Simulation summary

According to DFT-r2SCAN, CsCuMo2O8 (space group P-3m1) has a mean atomic volume of 18.5 Å^3/atom. According to DFT-HSE06, rock-salt NY (space group #225) has a mean atomic volume of 14.6 Å^3/atom. Experimentally, it has a volume of 14.50 Å³/atom (diffraction). At the DFT-PBEsol level, TiV5As2 (space group P-4m2) shows a mean atomic volume of 13.1 Å^3/atom. According to r2SCAN+rVV10, CsAgPdF4 (space group I-4m2) has a mean atomic volume of 21.3 Å^3/atom. According to DFT-PBE, CaCl6Cs2V (space group #225) has a mean atomic volume of 29.1 Å^3/atom. According to DFT-r2SCAN, CuO4PtRb2 (space group #65) has a mean atomic volume of 14.8 Å^3/atom. According to DFT-r2SCAN, As3CsNiPd4 (space group #63) has a mean atomic volume of 18.8 Å^3/atom. At the DFT-PBEsol level, AuLiO2 (space group #12) shows a mean atomic volume of 11.2 Å^3/atom. At the DFT-PBEsol level, Zr3Al3C5 (space group P-6m2) shows a mean atomic volume of 12.0 Å^3/atom. According to DFT-r2SCAN, Y2MgNi3Sb3 (space group Imm2) (no spin) has a mean atomic volume of 20.4 Å^3/atom. According to DFT-PBE, CdIn2S4 (space group Fd-3m) has a mean atomic volume of 23.9 Å^3/atom. In the lab, it shows a volume of 22.48 Å³/atom (diffraction). At the DFT-r2SCAN level, YPtSn (space group P-62m) shows a mean atomic volume of 21.6 Å^3/atom. According to r2SCAN+rVV10, As2Be2O7 (space group #8) has a mean atomic volume of 10.7 Å^3/atom. At the DFT-r2SCAN level, In2Sr (space group #194) shows a mean atomic volume of 29.8 Å^3/atom. According to DFT-r2SCAN, BaBOF3 (space group Cc) has a mean atomic volume of 12.7 Å^3/atom. In the lab, BaBOF3 (Pnma) shows a volume of 14.17 Å³/atom (diffraction). At the r2SCAN+U level, BaCoF4 (space group Cmc21) shows a mean atomic volume of 14.9 Å^3/atom. In experiments on it, the volume is 15.11 Å³/atom (296 K, diffraction). According to DFT-r2SCAN, TaNiAs (space group Pnma) has a mean atomic volume of 14.0 Å^3/atom. At the DFT-r2SCAN level, AsAu7Ba (space group #129) shows a mean atomic volume of 21.1 Å^3/atom. According to DFT-r2SCAN, TaIrSi (space group P-62m) has a mean atomic volume of 14.7 Å^3/atom. In experiments on TaIrSi (Pnma), the volume is 14.64 Å³/atom (diffraction). According to r2SCAN+U, Ga2MnO4 (space group #74) has a mean atomic volume of 10.7 Å^3/atom. At the DFT-PBE level, Al3C4Ti2 (space group #194) shows a mean atomic volume of 10.9 Å^3/atom. At the DFT-r2SCAN level, Na4P2O7 (space group P1) shows a mean atomic volume of 13.1 Å^3/atom. Experimentally, Na4P2O7 (P212121) has a volume of 13.09 Å³/atom (diffraction). At the DFT-PBE level, CdCsTe3Tm (space group #63) shows a mean atomic volume of 38.6 Å^3/atom. In the lab, it shows a volume of 36.54 Å³/atom (293 K, diffraction). According to DFT-r2SCAN, BSiZr (space group #194) has a mean atomic volume of 13.2 Å^3/atom. According to HSEsol, AgTe2Tm (space group #164) has a mean atomic volume of 27.2 Å^3/atom. At the DFT-r2SCAN level, AsMnNi (space group #189) shows a mean atomic volume of 13.7 Å^3/atom. According to DFT-r2SCAN, BaNaO6Ta2 (space group #194) has a mean atomic volume of 13.6 Å^3/atom. According to DFT-HSE06, SrCuF4 (space group I4/mcm) has a mean atomic volume of 14.4 Å^3/atom. Experiment gives SrCuF4 (I4/mcm) a volume of 14.16 Å³/atom (diffraction). At the r2SCAN+U level, F6FeRb2 (space group #139) shows a mean atomic volume of 17.0 Å^3/atom. According to DFT-r2SCAN, B2CaO8Si2 (space group #14) has a mean atomic volume of 10.5 Å^3/atom. In experiments on B2CaO8Si2 (Pnma), the volume is 10.45 Å³/atom (298 K, diffraction). According to DFT-r2SCAN, As3CuTi5 (space group #193) has a mean atomic volume of 15.0 Å^3/atom. At the r2SCAN+U level, F6FeNaPd (space group #149) shows a mean atomic volume of 13.5 Å^3/atom.